First-principles data

Compound	Symmetry	System	Theory	Remark	Result	lab value
(100) C38-type manganese aluminum germanide surface	-	thickness t = 9.6 Å	GGA-PBEsol	-	average nearest-neighbor distance 2.472 angstrom; height difference between the highest and lowest nuclei in the film 7.991 angstrom; shortest interatomic distance 2.429 angstrom	-
akimotoite (magnesium metasilicate)	-	(0001) facet, thickness t = 18.3 Å	GGA-PBEsol	doubtful: it includes the strain energy of another functional's geometry	surface energy γ 1.1 J/m²	-
NaC (sodium carbide)	No. 142	(110) facet, thickness t = 7.2 Å	GGA-PBE	-	surface energy γ 0.4 J/m²	-
HfSiC2	No. 8	Sc replacing Hf (site 1 of 2), biaxially strained by -1.5% in the ordered crystal's own (11-20) plane, 1 out of 8	MACE-MPA-0 (machine-learned potential)	-	energy of substitution 0.7 eV	-
SrSnS2	No. 14	-	HSE06@PBE	-	theoretical minimum vertical band gap 1.968 eV	-
W3MoO12	P4	N substituting for O (site 4 of 6), 8.33% N	GGA-PBE	-	net spin magnetization integrated over the cell 1 μ_B; largest on-site spin moment 0.399 μ_B	-
ordered HgS0.25Te0.75	No. 25	neutral Te on the S site, supercell size: 32 atoms, reference: pure elements	r²SCAN+D3(BJ)	doubtful: it includes the strain energy of another functional's geometry	defect formation energy 0.1 eV	-
SnGeCSi5	No. 38	-	GFN1-xTB (tight binding)	doubtful: it relaxed to a cell whose proportions differ from the given one's by over 8%	DOS within ~0.4 eV of E_F 0.251 states/eV per atom; highest Gamma-point phonon wavenumber of the calculated cell 471.6 cm-1; ΔE_mix vs. Amm2 SnGe2Si5 and Amm2 SnC2Si5 86.56 meV/atom	-
(11-20) InGa2As2Sb surface	No. 156	thickness t = 6.4 Å	r²SCAN+D3(BJ)	-	ionization energy 5.1 eV	-
Ag	Fm-3m	-	EAM (force field)	-	V/N 17 Å3/atom	volume 16.87 Å³/atom (diffraction)
SrCaAsI	Pmm2	neutral Sr vacancy, 32-atom cell, from the pure elements	r²SCAN	-	defect formation energy 3.3 eV	-
ordered In0.5Al0.125Ga0.375As0.5Sb0.5	No. 160	-	PET-MAD-S 1.6 (machine-learned potential)	-	compression modulus 52 GPa	-